* CoAu2Cu in C2/m: SevenNet-0 (machine-learned potential) (remark: without LO-TO splitting) top optical phonon 210 cm⁻¹
* Pb2BiTaO6 in P4/mmm: LDA volume 14.6 Å³ per atom
* Pb2HfTiO6 in Fm-3m: LDA+U hole mass (harmonic mean over directions) 0.446 m_e
* SnSi3Ge4 in P-43m: PBE energy of formation 0.07 eV per atom
* NbRuRhCo in Pmmm: LDA (remark: doubtful: it includes the strain energy of another functional's geometry) energy of formation -0.30 eV per atom
* InB2N3 in P3m1: WC (remark: doubtful: the average over energy may be far from the value at the Fermi level itself, and can even change the other way) density of states within about 0.4 eV of the Fermi level 0.201 states/eV per atom
* TaNbCN in P3m1, -0.5% uniaxial deformation along [1-100]: PBE density of states within about 0.2 eV of the Fermi level 0.521 states/eV per atom, mean Fermi velocity 3.664 10⁵ m/s, energy relative to the unstrained cell 0.426 meV/atom, uniaxial stress, positive in tension -2.298 GPa
* BaAlGaO3F2 in P-62c: PBEsol volume 13.0 Å³ per atom
* ordered InSe0.75S0.25, 2D sheet: GLLB-SC theoretical smallest direct gap 2.817 eV
* Au2Cu2In3Sn in Pmm2: PBEsol density of states within about 0.2 eV of the Fermi level 0.329 states/eV per atom
* ordered Ga0.5Al0.5P in R3m, -2.4% biaxial strain parallel to (0001): PBEsol lattice constant a 3.765 Å, lattice constant c 38.26 Å, density 3.366 g/cm³, mean distance to the nearest neighbour 2.327 Å, shortest distance from Ga to its first shell of neighbours 2.323 Å, longest distance from Ga to its first shell of neighbours 2.352 Å
* LiMnAs in P4/nmm: AM05 density of states within about 0.2 eV of the Fermi level 0.457 states/eV per atom, spin polarisation near the Fermi level 7.43 %, largest spin moment on one atom 1.751 μB [measured: LiMnAs (tetragonal, antiferromagnetic, P4/nmm): ordered moment = 3.72 μB (for Mn, 1.6 K, neutron powder diffraction)]